Simulation summary

## Al5Ni3Pt2 (P4/mmm), (110) surface plane, 4.2 Å film
HISS results
electronic DOS in a window of about ±0.2 eV centered on the Fermi energy: 0.472 states/eV per atom

## Cr2Si2O7 (C2/m), Sn substituting for Cr, 1 in 6
r²SCAN results
remark: not the ground state
unit cell dimension a: 6.304 Å
length of lattice vector b: 8.262 Å
cell parameter along the c axis: 4.594 Å
average distance from the impurity site to the 6 nearest atoms: 2.293 Å
relative change in volume per atom: 1.848 %

## Ti2Ag (I4/mmm), Pd substituting for Ag, 1 in 9
r2SCAN+SOC results
electronic DOS in a window of about ±0.4 eV centered on the Fermi energy: 0.681 states/eV per atom

## Pd3CoSi4 (Pm), Al on the Co site, 1 in 4
WC results
remark: doubtful: it includes the strain energy of another functional's geometry
substitution energy E_sub: 1.83 eV

## Ir2Nb3Ti3 (R32), neutral Nb vacancy defect, 32-atom cell
r²SCAN results
electronic DOS in a window of about ±0.4 eV centered on the Fermi energy: 0.869 states/eV per atom

## ilmenite TiNiO3, Mo on the Ti site, 7.14% Mo
r2SCAN0 results
remark: not the ground state; doubtful
calculated widest DOS gap near the Fermi level EF: 2.866 eV
calculated E_LUMO − E_HOMO: 2.866 eV
net spin magnetisation per cell: 26 Bohr magnetons
highest spin moment of any atom: 1.759 Bohr magnetons

## AlY4Se2 (Cmcm), (010) surface plane, 13.2 Å film
GGA-PBEsol results
electronic DOS in a window of about ±0.2 eV centered on the Fermi energy: 0.923 states/eV per atom

## Zr2Pd3CoSi4 (C222)
r²SCAN results
calculated energy gap: 0.00 eV

## CuYO3 (Pbcm)
MACE-MPA-0 (machine-learned potential) results
atomic volume: 12.7 Å3/atom

## Y2Ni3 (Cmce)
GGA-PBEsol results
θD^el: 270.3 K

## CrSbS3 (Pnma), (001) surface plane, 18.8 Å film
GGA-PBEsol results
surface energy σ: 0.21 J m⁻²

## ZnCd2PbSe4 (Cm)
GGA-PBEsol results
remark: without LO-TO splitting
ω_max(Γ): 220 1/cm

## ordered Cd0.25Zn0.75S0.75Te0.25 (Cm)
HSE results
unit cell dimension a: 15.05 Å
length of lattice vector b: 4.010 Å
cell parameter along the c axis: 6.996 Å
ρ: 4.720 g/cm3
average nearest-neighbor distance ⟨dNN⟩: 2.436 Å
lattice angle β of the conventional cell: 117.5 degrees

## Ta3O7F (Cmmm)
HSE results
unit cell dimension a: 6.435 Å
length of lattice vector b: 10.71 Å
cell parameter along the c axis: 3.834 Å
ρ: 8.471 g/cm3
average nearest-neighbor distance ⟨dNN⟩: 1.965 Å
min. internuclear distance: 1.917 Å
lab value: a = 6.478, b = 10.496, c = 3.907 Å (on the paper's own axes)

## AgCu2Fr3Sb2 (C2/m)
N12 results
formation energy per atom: -0.12 eV/atom

## VNbO5 (P-1)
r2SCAN+rVV10 results
remark: doubtful: it includes the strain energy of another functional's geometry
enthalpy of mixing ΔH_mix from the C2/m end members Nb2O5 and V2O5: 20.61 meV per atom

## Sn4FeMn (I422)
GGA-PBEsol results
electronic DOS in a window of about ±0.2 eV centered on the Fermi energy: 0.628 states/eV per atom
spin polarization around the Fermi energy: -36.26 %
highest spin moment of any atom: 2.188 Bohr magnetons

## TaW3S5Se3 (P3m1), Mo substituting for W (site 1 of 3), 1 in 9
r2SCAN+D3(BJ) results
unit cell dimension a: 3.254 Å
cell parameter along the c axis: 25.20 Å
average distance from the impurity site to the 6 nearest atoms: 2.430 Å
relative change in volume per atom: -0.004 %

## SnZnCdSe4 (I-4), neutral Sn vacancy defect, 35-atom cell, from the pure elements
PBEsol+D3(BJ) results
remark: doubtful: it includes the strain energy of another functional's geometry
defect formation energy: 4.28 eV

## Ga4Pd3Y (P4/mmm)
r²SCAN results
unit cell dimension a: 4.095 Å
cell parameter along the c axis: 8.619 Å

## ZnCoRhTa (I-4m2)
PET-OMat-S (machine-learned potential) results
formation energy per atom: -0.37 eV/atom

## Zr5Sb3P (P63/mcm), neutral Sb vacancy defect, 36-atom cell, from the pure elements
PET-OMAD-S (machine-learned potential) results
defect formation energy: 3.10 eV

## Cr6Ta7, (10-11) slab, about 8 Å thick
WC results
E_vac − EF: 3.75 eV

## Li2B2S5 (Cmcm), Bi on the S site (site 1 of 3), 1 in 30
HSE results
calculated widest DOS gap near the Fermi level EF: 1.334 eV
calculated E_LUMO − E_HOMO: 1.334 eV
net spin magnetisation per cell: 1 Bohr magnetons
highest spin moment of any atom: 0.173 Bohr magnetons

## SnHf3Cd4O12 (P-1)
GGA-PBEsol results
formation energy per atom: -2.34 eV/atom

## La6PtSe5 (C2/m)
r2SCAN+SOC results
electronic DOS in a window of about ±0.4 eV centered on the Fermi energy: 0.583 states/eV per atom

## double perovskite ScBa2SbO6, Sn on the Sb site, 1 in 4
optB86b-vdW results
calculated widest DOS gap near the Fermi level EF: 3.511 eV
calculated E_LUMO − E_HOMO: 0.000 eV
lab value: undoped ScBa2SbO6 (Fm-3m): band gap 4.2 eV (powder, diffuse reflectance)

## Pt3Co3Ti2 (R-3m)
GGA-PBEsol results
vL (polycrystal): 5.500 km s⁻¹
isotropic aggregate VS: 3.085 km s⁻¹
θD^el: 432.7 K

## Zr2Hf6N (Fm-3m)
MACE-MPA-0 (machine-learned potential) results
remark: without LO-TO splitting
ω_max(Γ): 458 1/cm

## Al9Cu2Ni2Pt2 (P-3m1), Ga on the Al site (next to 6 Ni), 1 in 27
HSE results
substitution energy E_sub: 0.40 eV

## MgZr3Ti2 (P4/mmm), Ag substituting for Mg, 1 in 4
GGA-PBEsol results
substitution energy E_sub: -0.20 eV

## Ag6LaBa2 (P6/mmm)
AM05 results
electronic DOS in a window of about ±0.2 eV centered on the Fermi energy: 0.606 states/eV per atom